formula & symmetry & case & theory & remark & result & experiment \\
\hline
NaCdBr3 & R-3 & - & hybrid DFT (HSE06) & - & electron effective mass m* 0.31 m0 & - \\
C6H2B2Cl2O4 & No. 2 & at a pressure of 6 GPa & MACE-MPA-0+D3(BJ) (machine-learned potential) & - & lowest zone-center optical phonon frequency (negative if imaginary) 92.47 1/cm & - \\
Zn4InPbSi2As8 & No. 38 & - & DFT (r2SCAN) & - & first-shell In bond distance (max.) 2.638 Å & - \\
TaFePt2 & I4/mmm & spins parallel & WC & - & DOS within ~0.4 eV of E_F 0.595 states/eV per atom; DOS spin polarization near E_F -48.90 %; highest spin moment of any atom 2.447 Bohr magnetons & - \\
Y3Co3Sn & Cmcm & - & DFT (r2SCAN) & doubtful: two programs disagree under PBEsol & highest spin moment of any atom 1.417 Bohr magnetons & - \\
Cu2HgSnSTe3 & No. 8 & +1% axial strain in the [010] direction & DFT (r2SCAN) & - & calculated band gap E_g 0.00 eV & - \\
Li3BiO4 & I-43m & - & evGW@r2SCAN & - & onset energy of strong light absorption (abs. coeff. 10/μm) 4.282 eV; reflectance at 589 nm 10.25 %; optical constant n at 589 nm 1.942; extinction coefficient at 589 nm 0.000; optical constant n at 193 nm 1.710; extinction coefficient at 193 nm 0.766 & - \\
rhombohedral perovskite LaAlO3 & - & +1.2% shear, axes [1-100] and [11-20] & r2SCAN0 & - & calculated minimum direct band gap 6.391 eV & unstrained LaAlO3 (perovskite, R-3c): band gap 5.6 eV \\
cooperite (PtS) & - & (001) biaxial strain, ε = -0.75% & GFN1-xTB (tight binding) & doubtful: it relaxed to a cell whose proportions differ from the given one's by over 8%; without LO-TO splitting & highest phonon wavenumber at q = 0 (without LO–TO splitting) 369 1/cm & - \\
C6H2F4O2 & P21/c & +2% biaxial strain in the (010) plane & PET-MAD-S 1.6+D3(BJ) (machine-learned potential) & without LO-TO splitting & highest phonon wavenumber at q = 0 (without LO–TO splitting) 3431 1/cm & - \\
stannite CuMn2InSe4 & - & -0.5% axial strain in the [110] direction & hybrid DFT (HSE06) & - & cell length a 5.852 Å; unit cell dimension c 11.81 Å; mass density 4.960 g/cm3; mean distance to the closest neighbouring atom 2.502 Å; d_min(In–first shell) 2.600 Å; first-shell In bond distance (max.) 2.602 Å & unstrained CuMn2InSe4 (I-42m): a = 5.811, c = 11.574 Å (powder X-ray diffraction) \\
SiC & No. 115 & (001) biaxial strain, ε = +1% & DFT (r2SCAN) & - & cell length a 2.955 Å; unit cell dimension c 9.815 Å; mass density 3.107 g/cm3; mean distance to the closest neighbouring atom 1.808 Å; d_min(C–first shell) 1.720 Å; first-shell C bond distance (max.) 1.865 Å & unstrained SiC (phase not stated): density 3.21 g/cm³ (pore-free) \\
MgZnGa2Al2O8 & No. 44 & (001) biaxial strain, ε = -1.5% & PBEsol+U & - & electron effective mass m* 0.31 m0 & - \\
Fe3Al2Si & No. 164 & (0001) biaxial strain, ε_∥ = +2%, ε_⊥ = 0 & TASK & doubtful: the run may have ended in a false, metastable or unconverged electronic or spin state & DOS within ~0.2 eV of E_F 1.033 states/eV per atom; DOS spin polarization near E_F -71.08 %; highest spin moment of any atom 2.151 Bohr magnetons & - \\
V2Cr2Al5 & No. 71 & (001) biaxial strain, ε = -1% & DFT (r2SCAN) & - & atomic volume 14.6 Å³ per atom & - \\
CaCu3PdZn2 & No. 42 & - & DFT (r2SCAN) & - & first-shell Pd bond distance (max.) 3.046 Å & - \\
MnNiS2 & No. 166 & - & PET-OMat-S (machine-learned potential) & - & atomic volume 15.8 Å³ per atom & - \\
Ta6W5Nb & No. 71 & (001) biaxial strain, ε = -1% & r2SCAN+SOC & - & DOS within ~0.4 eV of E_F 0.848 states/eV per atom & - \\
half-Heusler VCoGe & - & - & WC & - & v_t (polycrystal) 3.632 km s⁻¹; Debye temperature from elastic wave velocities 504.7 K & - \\
TiMo2S8 & No. 164 & at a pressure of 2 GPa & HSE06+D3(BJ) & - & atomic volume 20.7 Å³ per atom & - \\
MgGe12 & - & sheet & DFT-LDA & - & DOS within ~0.2 eV of E_F 0.445 states/eV per atom & - \\
MnFe8Co3Pd4 & P4mm & - & hybrid DFT (HSE06) & - & calculated band gap E_g 0.00 eV & - \\
HfV3SiC2 & No. 63 & - & DFT (r2SCAN) & - & atomic volume 12.0 Å³ per atom & - \\
chalcopyrite CdSiAs2 & I-42d & +2% uniaxial strain along [001] & hybrid DFT (HSE06) & - & mean transverse normal strain -0.679 % & - \\